[r²SCAN] Al4O8Si (No. 12), at 1.5 gigapascals: orientationally averaged effective hole mass (harmonic average) = 6.026 mₑ
[GGA-PBEsol] yttrium niobate (No. 119): formation energy per atom = -3.2 eV per atom
[DFT-LDA] AsH3Mg3 (No. 221), same cell size and shape as Mg3PH3: calculated minimum direct band gap = 2.357 eV
[r²SCAN] NiAg2Zn intermetallic (No. 123): cell volume per atom = 15 A^3/atom
[r2SCAN+rVV10] rutile MgF2 (P42/mnm) (remark: doubtful: it includes the strain energy of another functional's geometry): formation energy per atom = -3.9 eV per atom [experiment: formation enthalpy = -1124 kJ/mol (quoted CODATA key value)]
[GGA-PBEsol] BaHf4O12PbSr2 (No. 139), +0.5% equibiaxial strain in (001): effective mass of electrons = 0.76 mₑ
[MACE-MPA-0+D3(BJ) (machine-learned potential)] GeO8SiZn4 (No. 82): formation energy per atom = -2.0 eV per atom
[MACE-MPA-0 (machine-learned potential)] Ge2O8SiSn (No. 44): K0 = 211 GPa
[SevenNet-l3i5 (machine-learned potential)] cadmium gallium selenide (No. 227): cell volume per atom = 24 A^3/atom [experiment: CdGa2Se4 (I-4): volume = 25.28 Å³/atom (diffraction)]
[GGA-PBEsol] Ge3Si5 (No. 215), -3% (110) biaxial strain, out-of-plane dimension fixed: strain energy per atom = 26.85 meV/atom, mean in-plane stress (negative in compression) = -7.116 GPa
[HSE] O4SiSn (No. 65): calculated energy gap = 3.6 eV
[GGA-PBEsol] GeO6Zr2 (No. 21): cell volume per atom = 22 A^3/atom
[DFT-LDA] W2MoSi6 (I4/mmm): calculated energy gap = 0.0 eV
[HSE03] carbon (No. 227): calculated minimum direct band gap = 6.776 eV [experiment: smallest direct gap = 7.35 eV (diamond)]
[HSE06@PBE] AsClMg2 (No. 156), +2.4% (0001) biaxial strain, out-of-plane dimension fixed: calculated minimum direct band gap = 2.058 eV
[PET-OMat-S (machine-learned potential)] Cd5MgS2Se4 (No. 156): second-order elastic constant C44 = 14.34 GPa, polycrystalline Poisson's ratio ν (Hill average) = 0.347, vL (polycrystal) = 3.789 km/s, shear sound speed (polycrystalline) = 1.835 km/s, ΘD (elastic) = 201.9 K